G₀W₀@r²SCAN, with spin-orbit coupling where it matters, at 300 K gives carborundum (SiC) (space group Pnnm, no. 58) (start: r²SCAN, carriers: holes) a valence-band density of states mass from G₀W₀ of 1.80 m_0. r²SCAN gives CaCo2B6 (space group Immm, no. 71) an E_form of -0.4 eV per atom. r²SCAN+rVV10 gives Na2PdH6 (space group Fm-3m, no. 225) a compression modulus of 26 GPa. vdW-DF-cx gives W2Os2N (space group R-3m, no. 166) an E_form of -0.2 eV per atom. TASK gives LiAgGa2S4 (space group I-4, no. 82) a computed difference between the minimum direct gap and the fundamental gap with the TASK functional of 0.03 eV. r²SCAN gives Bi6TeO12 (space group P-1, no. 2) a mean atomic volume of 16 Å3/atom. In experiments on NaBeSb (P63/mmc), the volume is 23.10 Å³/atom (diffraction). r²SCAN+rVV10 predicts that NaBeSb (space group P63/mmc, no. 194) has a mean atomic volume of 23 Å3/atom. r²SCAN gives Zr2SiS2 (space group P4/nmm, no. 129) a net spin moment of 0.0 Bohr magnetons per atom.